r2SCAN meta-GGA gives tetragonal Pd<sub>8</sub>Ag (I4/mmm) an a-axis lattice constant of 8.338 Å, a unit-cell parameter c of 3.940 Å, a density of 11.63 g cm⁻³, an avg. NN distance r<sub>NN</sub> of 2.771 Å, a smallest first-neighbour distance of palladium of 2.767 Å and a largest Pd–ligand distance in the first coordination shell of 2.791 Å.
DFT-LDA predicts that HfPt6Al (Amm2) has an average DOS within approximately ±0.4 eV of the Fermi level of 0.464 states/eV per atom.
SevenNet-0 (machine-learned potential) predicts that rhombohedral Mg<sub>4</sub>RhPd<sub>2</sub>Ag (R-3m) has an elastic stiffness constant C<sub>44</sub> of 19.97 GPa, a Poisson's ratio from the Hill-averaged bulk and shear moduli of 0.383, a polycrystalline longitudinal sound velocity of 4.332 km/s, a polycrystalline transverse sound velocity of 1.884 km/s and a θ<sub>D</sub>^el of 248.8 K.
DFT (PBEsol) gives tetragonal Hf<sub>2</sub>FeAl (P4/mmm) (120° spiral magnetic order) (remark: doubtful) an average DOS within approximately ±0.4 eV of the Fermi level of 0.823 states/eV per atom, a largest local magnetic moment (spin contribution) of 0.888 μ_B and an energy referenced to the calculation started from parallel spins of 95.73 meV per Fe atom.
HSE06+D3 gives monoclinic silicon(IV) bromide (C2/c) (under 8 GPa pressure) a calculated band gap E<sub>g</sub> of 5.15 eV.
optB86b-vdW predicts that trigonal SrRhO<sub>6</sub>Br (P312) has a calculated band gap E<sub>g</sub> of 1.12 eV.
MACE-MPA-0 (machine-learned potential) gives orthorhombic-I ZrO2 (Pbca) an atomic volume of 11.7 Å³ per atom. As measured, ZrO2 (P21/c) has a volume of 11.72 Å³/atom (diffraction).
r2SCAN+rVV10 predicts that monoclinic PdTeBr (C2/m) has a calculated smallest valence-to-conduction band gap at the same k-point of 0.940 eV.
HSE06 hybrid DFT gives tetragonal Sr<sub>2</sub>Cd<sub>3</sub>ZnGa<sub>4</sub> (P-4m2) an atomic volume of 23.4 Å³ per atom.
PBEsol+DMFT predicts that cubic ScIrCoGe (F-43m) has a largest screened d-shell local moment in the paramagnetic phase of 0.838 μ_B, a max. d-shell μ<sub>inst</sub> of 1.539 μ_B and a mass enhancement factor of 2.638.
HSE06 hybrid DFT predicts that trigonal RaAs<sub>2</sub>O<sub>6</sub> (P-31m) (uniaxial [1-100] strain of +2.4%) (remark: doubtful) has a direction-averaged hole mass m<sub>h</sub> (harmonic mean) of 1.881 m_e.
HLE17 predicts that trigonal V<sub>2</sub>Sn<sub>3</sub>Se<sub>10</sub> (P-3m1) has a net spin moment of 0.13 μB per atom.